Simulation summary

ordered K<sub>2</sub>NaP<sub>0.5</sub>Sb<sub>0.5</sub> (space group P-6m2, No. 187) / HISS / electron effective mass: 0.18 m_e
ordered Hg<sub>0.2</sub>Zn<sub>0.8</sub>S<sub>0.2</sub>Se<sub>0.8</sub> (space group R3m, No. 160), -1% (10-10) biaxial strain / GGA-PBEsol / energy relative to the unstrained structure: 1.547 meV/atom / average in-plane normal stress (+ tensile, − compressive): -1.089 GPa
BrClH<sub>2</sub>K<sub>4</sub> (space group P2/m, No. 10), -3% (001) biaxial strain / PBEsol+D3 (remark: without LO-TO splitting) / ω<sub>max</sub>(Γ): 654 cm-1
HfTiCSb (space group P-6m2), on the lattice of HfZrCSb / GGA-PBEsol / electrical resistivity at 300 K: 30.4 μΩ·cm
Mo<sub>3</sub>TaTi<sub>2</sub> (space group Cmmm, No. 65) / HSE / lowest optical-branch frequency at the BZ center (negative for an imaginary mode): 111.5 cm-1
C<sub>2</sub>NbV (space group Pmm2, No. 25) / LDA (VWN) / D(E) averaged from about 0.2 eV below to about 0.2 eV above E<sub>F</sub>: 0.988 states/eV per atom / average v<sub>F</sub>: 2.557 10⁵ m/s
V2Fe (space group P-3m1) / PET-OMat-S (machine-learned potential) / lowest optical-branch frequency at the BZ center (negative for an imaginary mode): 228.3 cm-1
ordered Ge<sub>0.6</sub>Si<sub>0.4</sub> (space group R-3m, No. 166) / GFN1-xTB (tight binding) (remark: without LO-TO splitting) / ω<sub>max</sub>(Γ): 428 cm-1
Cu2SnS3 (space group Imm2), at 12 GPa / DFT-LDA / lowest optical-branch frequency at the BZ center (negative for an imaginary mode): 49.87 cm-1
Al<sub>2</sub>B<sub>2</sub>GaN<sub>5</sub> (space group R3m, No. 160) / mTASK / electron effective mass: 0.38 m_e
ordered Ga<sub>0.5</sub>Al<sub>0.5</sub>N (space group R-3m, No. 166), +1.6% uniaxial strain parallel to [11-20] / TASK / calculated E<sub>g</sub>: 3.79 eV
Cd2SSe (space group R3m), -3% biaxial strain in the (0001) plane / HSEsol / calculated E<sub>g</sub>: 1.39 eV
Hf2SiN (space group P63/mmc) / HSE / volume per atom: 14.7 Å³ per atom
CZr (space group P6/mmm, No. 191) / r²SCAN (remark: without LO-TO splitting) / ω<sub>max</sub>(Γ): 660 cm-1
F<sub>2</sub>Mn<sub>2</sub>OSr<sub>2</sub>Te<sub>2</sub> (space group I4/mmm, No. 139) / PBEsol+SOC / maximum atom-resolved spin moment: 4.141 μB / max. abs. orbital moment on a single atom: 0.003 μB
Te<sub>4</sub>V<sub>3</sub> (space group P6<sub>3</sub>/m, No. 176) / PET-MAD-S 1.6 (machine-learned potential) / lowest optical-branch frequency at the BZ center (negative for an imaginary mode): 44.41 cm-1
cubic Cl<sub>2</sub>Sr, -1.6% uniaxial strain parallel to [110] / HSE06+D3 / calculated smallest valence-to-conduction band gap at the same k-point: 6.821 eV / energy relative to the unstrained structure: 0.858 meV/atom / uniaxial tensile stress (negative in compression): -0.493 GPa; vs experiment: unstrained Cl2Sr (Fm-3m): band gap = 7.5 eV (Cl K and L2)
Au<sub>5</sub>Cr (space group P2/m, No. 10) / MACE-MPA-0 (machine-learned potential) (remark: not the ground state) / E<sub>f</sub>: 0.04 eV per atom
ordered Zn<sub>2</sub>Si<sub>0.5</sub>Ge<sub>0.5</sub>O<sub>4</sub> (space group F-43m, No. 216) / r²SCAN / volume per atom: 10.0 Å³ per atom
N<sub>2</sub>SiZn (space group P3m1, No. 156) / PET-MAD-S 1.6 (machine-learned potential) (remark: without LO-TO splitting) / ω<sub>max</sub>(Γ): 1021 cm-1
HfS<sub>2</sub>Te<sub>2</sub>W (space group P-6m2, No. 187) / DFT-LDA / volume per atom: 22.0 Å³ per atom
BaCaCuLa<sub>2</sub> (space group P4/mmm, No. 123) / optB88-vdW / D(E) averaged from about 0.2 eV below to about 0.2 eV above E<sub>F</sub>: 1.421 states/eV per atom
TaNi5 (space group P-62m), -4.5% uniaxial strain along [0001] / WC / calculated E<sub>g</sub>: 0.00 eV
AlAs<sub>3</sub>GaIn (space group C222<sub>1</sub>, No. 20) / DFT-LDA (remark: doubtful: it includes the strain energy of another functional's geometry) / E<sub>f</sub>: -0.33 eV per atom
TlSrBr3 (space group R3c) / r²SCAN / ρ: 4.504 g/cm3 / average nearest-neighbor distance: 3.093 Å / lattice parameter a: 8.140 Å / length of lattice vector c: 20.50 Å / mean Sr–neighbor distance (6 nearest neighbors): 3.046 Å
alpha-Pt<sub>2</sub>Si / HSE (remark: without LO-TO splitting) / ω<sub>max</sub>(Γ): 334 cm-1
VTa2N3 (space group R32) / LAK / volume per atom: 10.4 Å³ per atom
Au<sub>2</sub>CuSn (space group R3m, No. 160), (10-10) biaxial strain, ε<sub>∥</sub> = -1.5%, ε<sub>⊥</sub> = 0 / SevenNet-0 (machine-learned potential) / energy relative to the unstrained structure: 5.234 meV/atom / average in-plane normal stress (+ tensile, − compressive): -2.957 GPa
BiBrS (space group P3m1, No. 156) / r²SCAN+D3(BJ) / ρ: 5.946 g/cm3 / average nearest-neighbor distance: 2.832 Å / lattice parameter a: 4.054 Å / length of lattice vector c: 6.297 Å / ⟨d⟩ from the Bi site to its 3 NNs: 2.724 Å; vs experiment: BiBrS (Pnma): density = 6.83 g/cm³ (298 K, X-ray)
Mn<sub>2</sub>W (space group Fd-3m, No. 227) / SevenNet-l3i5 (machine-learned potential) / bulk modulus: 224 GPa
In2AlP2As (space group I-4m2), +0.8% biaxial strain in the (001) plane / GGA-PBEsol / calculated E<sub>g</sub>: 0.84 eV
Li2TeS3 (space group Cc) / HISS / calculated smallest valence-to-conduction band gap at the same k-point: 2.473 eV; vs experiment: Li2TeS3 (P21/c): optical gap = 1.95 eV (at an unstated temperature, from the optical absorption spectrum)